Task: estimate the GW (G₀W₀@r2SCAN) result for K3Y(BO3)2 (Pnnm).
Answer: theoretical electronic band gap 6.01 eV

Q: What does HSE give for KGe2I5 (I4/mcm)?
A: The theoretical electronic band gap is 1.74 eV.

Task: estimate the G0W0 with spin-orbit coupling result for NaLiNb2O6 (R3).
Answer: theoretical electronic band gap 5.08 eV

Task: estimate the HSE result for Pb2SnBr6 (I4/mmm).
Answer: theoretical electronic band gap 3.13 eV

Task: estimate the r2SCAN+rVV10 result for K2GaAlSi2 (P-4m2).
Answer: theoretical electronic band gap 0.00 eV

Task: estimate the GGA-PBEsol result for Th2Tc3Ga (R-3m).
Answer: theoretical electronic band gap 0.00 eV

Q: What does DD-r2SCANH with spin-orbit coupling give for PbCuScS3 (Cmcm)?
A: The theoretical electronic band gap is 1.69 eV.

Task: estimate the r²SCAN result for KIn5S8 (C2/m).
Answer: theoretical electronic band gap 1.92 eV

Task: estimate the HSE result for ZnSnSb2 (I-42d).
Answer: theoretical electronic band gap 0.47 eV
In the lab, it shows a band gap of 0.4 eV (chalcopyrite, 298 K).

Q: What does r²SCAN give for rock salt LiCl?
A: The theoretical electronic band gap is 7.29 eV.
When LiCl (Fm-3m) is measured, the band gap is 9.4 eV.

Q: What does r²SCAN give for Li2MgSn (F-43m)?
A: The theoretical electronic band gap is 0.00 eV.

Q: What does HSE give for inverse spinel Zn2SnO4 (Imma)?
A: The theoretical electronic band gap is 2.82 eV.

Task: estimate the HSE result for CaPb3Br8 (R-3m).
Answer: theoretical electronic band gap 3.43 eV

Task: estimate the HSE result for CsCd4Sb2I3 (P-4m2).
Answer: theoretical electronic band gap 1.61 eV

Q: What does r²SCAN give for KTi3Bi5 (P6/mmm)?
A: The theoretical electronic band gap is 0.00 eV.

Task: estimate the r²SCAN result for Cd2ZnO3 (R3m).
Answer: theoretical electronic band gap 0.00 eV